Q: What does PBEsol give for the (11-20) surface of w-BN (P63mc) (5.1 Å film)?
A: The EA is 2.76 eV.
Measurements on BN (cubic, F-43m) find an electron affinity of -0.3 eV.

Task: estimate the PBE result for the (010) surface of orthorhombic ZnGeN2 (Pna21) (9.7 Å film).
Answer: E_vac − E_VBM 5.98 eV

Task: estimate the r²SCAN result for Zn10S6Te3Se (P1) (remark: doubtful: it includes the strain energy of another functional's geometry).
Answer: energy of mixing ΔE_mix (reference states: Zn5S3Se2 and Zn5S3Te2, both in space group C2) 3.665 meV atom⁻¹

Q: What does PBE give for a neutral Zr-on-Hf antisite defect in ZrHfCN (R3m) (supercell of 28 atoms)?
A: The density of states within about 0.4 eV of the Fermi energy is 0.242 states/eV per atom.

Task: estimate the PBE result for a neutral missing As atom in a sheet of GeAsSe (relative to the pure elements, supercell of 24 atoms).
Answer: formation energy E_f 1.53 eV

Task: estimate the r²SCAN result for Cu-site Ru in lanthanum copper germanide LaCu2Ge2 (I4/mmm) (1 in every 10 substituted).
Answer: substitution energy E_sub 0.12 eV

Task: estimate the PET-OMat-S (machine-learned potential) result for C-site S (site 1 of 2) in epsilon-ditungsten carbide (1 in every 9 substituted).
Answer: substitution energy E_sub 2.56 eV

Task: estimate the r²SCAN result for the yttrium scandium indium nitride YScInN3 (C2/m).
Answer: lattice parameter a 10.43 Å, unit cell dimension b 4.723 Å, cell length c 6.680 Å and β (conventional cell) 108.6 degrees

Task: estimate the r²SCAN result for the (110) face of B2 CoFe (t_film = 7.9 Å).
Answer: E_vac − E_F 4.94 eV

Task: estimate the PET-OMat-S (machine-learned potential) result for tetragonal tungsten trioxide (P4/nmm) (remark: doubtful).
Answer: cell volume per atom 14.3 Å3/atom
Experimentally, it has a volume of 13.83 Å³/atom (diffraction).

Task: estimate the MACE-MPA-0 (machine-learned potential) result for Mg3ZnSn2O8 (Pm).
Answer: E_form -2.19 eV atom⁻¹

Task: estimate the PBE result for Ru-site Ni in B20 ruthenium monosilicide (1 in every 32 substituted).
Answer: computed energy separation between the highest filled and lowest empty states 0.000 eV

Q: What does PBE give for the (100) face of LaSbTe (P4/nmm) (t_film = 6.6 Å)?
A: The E_vac − E_F is 4.27 eV.

Q: What does PBEsol give for the indium gallium aluminum arsenide In2GaAl2As5 (Cm)?
A: The E_form is -0.30 eV atom⁻¹.

Task: estimate the LDA result for Se-site Br (site 1 of 2) in α-gold monoselenide (1 in every 12 substituted).
Answer: density of states within about 0.4 eV of the Fermi energy 0.195 states/eV per atom

Q: What does r²SCAN give for rock salt lithium hydride?
A: The cell volume per atom is 8.0 Å3/atom.
Measurements on it find a volume of 8.16 Å³/atom (diffraction).

Task: estimate the r²SCAN result for a neutral missing W atom in tantalum tungsten sulfide TaWS4 (P-6m2) (relative to the pure elements, supercell of 24 atoms) (remark: doubtful: it includes the strain energy of another functional's geometry).
Answer: formation energy E_f 6.34 eV

Task: estimate the PBE+D3(BJ) result for InBP2 (R3m) (remark: doubtful: it includes the strain energy of another functional's geometry).
Answer: E_form 0.14 eV atom⁻¹

Q: What does SevenNet-l3i5 (machine-learned potential) give for MgIr2Si (Fm-3m)?
A: The cell volume per atom is 13.7 Å3/atom.

Q: What does HSE06+D3(BJ) give for the (100) face of Lu4S5O (C2) (t_film = 19.6 Å)?
A: The E_vac − E_VBM is 6.18 eV.

Q: What does MACE-MPA-0+D3(BJ) (machine-learned potential) give for a 2D sheet of molybdenum tungsten sulfide MoWS4 (C2/m) (2-layer)?
A: The energy of cleavage is 0.51 J m-2.

Q: What does r²SCAN give for the (11-20) face of GeSi2 (P3m1) (H-passivated thin film, t = 7.8 Å)?
A: The slab thickness between the outermost non-H nuclei is 5.842 Å and the d_min (non-H atoms only) is 2.340 Å.

Q: What does PBE+D3(BJ) give for S substituting for Te in In3GaTeSe3 (P3m1) (1 in 4)?
A: The substitution energy E_sub is -0.89 eV.

Task: estimate the PBE result for the (110) face of yttrium lutetium nitride YLuN2 (P4/mmm) (t_film = 7.1 Å).
Answer: E_vac − E_VBM 3.09 eV

Q: What does PET-OMat-S+D3(BJ) (machine-learned potential) give for the cadmium mercury chloride CdHgCl4 (C2/m) (remark: without LO-TO splitting)?
A: The ω_max(Γ) is 220 cm⁻¹.

Task: estimate the HSE06@PBE result for the (010) face of silver thallium telluride AgTlTe (Pnma) (t_film = 4.8 Å).
Answer: E_vac − E_VBM 4.29 eV

Q: What does PBE give for the (010) surface of Bi2Sb2Se3Te3 (Cm) (8.4 Å film)?
A: The EA is 4.07 eV.

Task: estimate the PBE0@PBE result for the (010) face of tantalum pentoxide (Ta2O5) (Cmmm) (t_film = 12.9 Å).
Answer: computed minimum direct band gap 4.510 eV
In experiments on bulk Ta2O5 (Amm2), the band gap is 4.0 eV (powder, diffuse reflectance).

Task: estimate the PBEsol result for a (11-20)-cut slab of Th-Cd compound ThCd2 (ca. 8 Å thick, outermost thorium exchanged for zirconium).
Answer: density of states within about 0.2 eV of the Fermi energy 1.395 states/eV per atom

Task: estimate the LDA result for the (100) surface of Y2Sc3N5 (C2/m) (19.1 Å film) (remark: doubtful: it includes the strain energy of another functional's geometry).
Answer: specific surface energy 3.24 J m-2

Task: estimate the PBE result for a neutral missing Al atom in cadmium indium aluminum oxide CdInAlO4 (R3m) (supercell of 28 atoms).
Answer: net spin magnetization integrated over the cell 3 μ_B and highest spin magnetic moment among all atomic sites 0.319 μ_B

Task: estimate the PBEsol result for the (10-11) surface of GeSb2Te4 (R-3m) (3.7 Å film).
Answer: density of states within about 0.2 eV of the Fermi energy 0.508 states/eV per atom